Simulation summary

titanium dioxide (TiO2) (Fd-3m, no. 227), under biaxial strain of -1.5% in the (110) plane by PBEsol -> cell volume per atom 24 Å³ per atom [experiment: unstrained TiO2 (P42/mnm): volume 10.40 Å³/atom (diffraction)]
delafossite AgTaN2, under biaxial strain of -1% in the (0001) plane by mBJ -> electron effective mass 0.45 mₑ
CoAuZn2 (P4/mmm) by PET-OMat-S (machine-learned potential) -> cell volume per atom 14 Å³ per atom
hexagonal Ni2In by rev-vdW-DF2 -> N(E) within ~0.2 eV of EF 0.679 states/eV per atom
Pt2NiGe2 (Amm2, no. 38), at 2.5 GPa by PBE -> cell volume per atom 15 Å³ per atom
AgMgBO3 (P6_3/mmc, no. 194) by MACE-MPA-0 (machine-learned potential) -> bulk modulus B0 115 GPa
ordered Ti0.75Zr0.25O2 (P-4m2, no. 115) by PBE -> calculated lowest direct bandgap 2.399 eV
KLiCu2Te2 (P-3m1, no. 164) by LAK -> calculated lowest direct bandgap 1.315 eV
ordered Sn0.375Si0.625 (P-43m, no. 215) by PET-OMat-S (machine-learned potential) -> VRH shear modulus G 37.93 GPa, E_Hill 94.16 GPa, elastic constant C11 97.29 GPa, elastic constant C12 42.29 GPa, elastic constant C44 47.05 GPa, Poisson's ratio (Voigt–Reuss–Hill average) 0.241
Li7Mn4RhO12 (C2, no. 5) by r2SCAN -> crystallographic density Dx 4.502 g/cc, avg. NN distance rNN 1.962 angstrom, cell length a 5.067 angstrom, b lattice parameter 8.582 angstrom, c-axis lattice parameter 9.661 angstrom, angle between the a and c axes of the conventional cell 98.49 deg
layered lithium niobite, under biaxial strain of +3% in the (0001) plane by r2SCAN -> hole effective mass mh* harmonically averaged over directions 0.592 mₑ, E(ε) − E(0) 27.95 meV per atom, mean biaxial stress (tension positive) 15.26 GPa
Ti2TaCo3 (Cm, no. 8), uniaxial strain ∥ [001]: -2.4% by PET-OMat-S (machine-learned potential) -> cell volume per atom 14 Å³ per atom
WTi2VO8 (Pmmm, no. 47) by PBE -> cell length a 2.924 angstrom, b lattice parameter 6.598 angstrom, c-axis lattice parameter 6.724 angstrom, crystallographic density Dx 5.869 g/cc, avg. NN distance rNN 1.969 angstrom, shortest O–neighbor distance in the first coordination shell 1.949 angstrom
Ni3Fe (R-3m, no. 166) by r2SCAN -> N(E) within ~0.2 eV of EF 0.915 states/eV per atom, mean Fermi speed 3.496 10⁵ m/s, spin polarisation of the electronic states near the Fermi level -70.14 %, largest atomic spin magnetic moment 2.801 μ_B [experiment: Ni3Fe (Cu3Au type, Pm-3m): ordered moment 2.97 μB (for Fe, ordered, neutron diffraction)]
MgZn5STe5 (P3m1, no. 156), using the CdZn5STe5 cell parameters by r2SCAN -> avg. NN distance rNN 2.590 angstrom, average Mg-site bond length (4 nearest neighbors) 2.743 angstrom
Ga3AlB2N6 (Cm, no. 8) by LDA -> calculated lowest direct bandgap 2.921 eV